Simulation summary

TaBiO5 in C2/c, on the lattice of VBiO5; DD-r²SCANH; computed electronic band gap: 3.66 eV
CdCN$_2$ in I$\bar{4}$2d, cell parameters taken from ZnCN$_2$; DFT-HSE06 (remark: doubtful: a control may not isolate what it is meant to, or may not be quite as described); computed electronic band gap: 3.78 eV
laitakarite (Bi4Se3) in R-3m, -4.5% uniaxial strain along [1-100], other dimensions held; r²SCAN+D3(BJ); computed electronic band gap: 0.00 eV
CuSrGe in P6$_3$/mmc; DFT-HSE06; computed electronic band gap: 0.00 eV
zinc-blende GaSb, +2.4% (111) biaxial strain; SCAN0 (remark: doubtful); computed electronic band gap: 0.87 eV [measured: unstrained GaSb (sphalerite, F-43m): band gap = 0.72 eV (at Γ)]
Sr$_4$SbTe$_2$Cl in I4/mmm, biaxially strained by +2.4% in the (100) plane, cell otherwise fixed; DFT-HSE06; computed electronic band gap: 1.92 eV
Janus SnSSe in P3m1, +2% [11$\bar{2}$0] uniaxial strain; rev-vdW-DF2; computed electronic band gap: 0.59 eV [measured: SnSSe (alloy, P-3m1): band gap = 1.59 eV (nanostructure, diffuse reflectance)]
Ge$_5$C in P$\bar{6}$m2; DFT-PBEsol; computed electronic band gap: 0.00 eV
BiSnIn$_2$Pd in P3m1, cell parameters taken from CuIn$_2$SnBi; WC; computed electronic band gap: 0.00 eV
MnAsS$_4$ in C2/m; DFT-HSE06; computed electronic band gap: 0.00 eV
RuTa$_5$ in Cmmm; HISS; computed electronic band gap: 0.00 eV
HgBa$_2$P$_2$ in I4/mmm; BLYP; computed electronic band gap: 0.80 eV